First-principles data

Calculations on GaRhSr2 (R3m, no. 160) with GAM yield a calculated band gap of 0.00 eV.
With GW (G0W0@PBE), we obtain for ordered Ga0.25Al0.75N (R3m, no. 160) ((0001) biaxial strain, ε = -2%) a calculated band gap of 3.94 eV. Experimentally, Ga0.25Al0.75N (alloy, wurtzite, P63mc) has a band gap of 5.25 eV (film, 300 K, deep-UV photoluminescence).
Calculations on γ-GeMg2O4 with HSE06 yield a calculated band gap of 5.25 eV. Measurements on GeMg2O4 (spinel, Fd-3m) find an optical gap of 5.1 eV (film, spectroscopic ellipsometry).
Calculations on Br2O4Sr (Ccce, no. 68) with BLYP+D3(BJ) yield a calculated band gap of 1.50 eV.
Calculations on CdHg2SSeTe (P21, no. 4) with optB86b-vdW yield a calculated band gap of 0.00 eV.
With ωB97X, we obtain for CsAgCaH4 (I4mm) a calculated band gap of 7.36 eV.
Calculations on BiCuSrTe3 (P21/m, no. 11) with HSE06 yield a calculated band gap of 1.34 eV.
With HSE06, we obtain for C3Ga4 (R-3m, no. 166) (same cell size and shape as Al4C3) a calculated band gap of 1.61 eV.
With HISS, we obtain for CCdN2 (R-3m, no. 166) (ε_[11-20] = -0.75%, uniaxial) a calculated band gap of 4.22 eV.
Calculations on Zn2Cd2SeTe3 (Amm2) with PBEsol yield a calculated band gap of 0.43 eV.
With HSE12, we obtain for S4Se2SnW2 (P3m1, no. 156) a calculated band gap of 0.00 eV.
Calculations on Ag2AuSbSn2 (R-3m, no. 166) with PBEsol yield a calculated band gap of 0.00 eV.
Calculations on ordered Cd0.5Mg0.5S (Pmn21, no. 31) with r2SCAN+D3(BJ)-ATM yield a calculated band gap of 2.52 eV.
With AK13, we obtain for AuVO3 (Cm) a calculated band gap of 1.56 eV.
With r2SCAN, we obtain for Pb2SrTe3 (Immm, no. 71) a calculated band gap of 1.58 eV.
With rMS-RPBEl, we obtain for InMgPt (I4mm, no. 107) a calculated band gap of 0.00 eV.
With HSE06, we obtain for YMoPb (P4/nmm) a calculated band gap of 0.00 eV.
Calculations on Be2Br5ClCs2 (Cm, no. 8) with r2SCAN yield a calculated band gap of 5.56 eV.
Calculations on AuBr4Tl (C2/m, no. 12) with HISS+SOC yield a calculated band gap of 1.86 eV.
Calculations on C4Ge2PbSi5 (P3m1, no. 156) with HSEsol yield a calculated band gap of 0.00 eV.
With TASK, we obtain for Ga2Se2S (Cm) (-4.5% biaxial strain in the (100) plane) a calculated band gap of 1.70 eV.
Calculations on GeHfO8Zr2 (C2/m, no. 12) with r2SCAN yield a calculated band gap of 2.78 eV.
With HSE06, we obtain for Al2RuW (Ama2, no. 40) a calculated band gap of 0.00 eV.
With B1WC, we obtain for BiSbAlS4Br (Cm) (-2.4% biaxial strain in the (001) plane) a calculated band gap of 2.22 eV.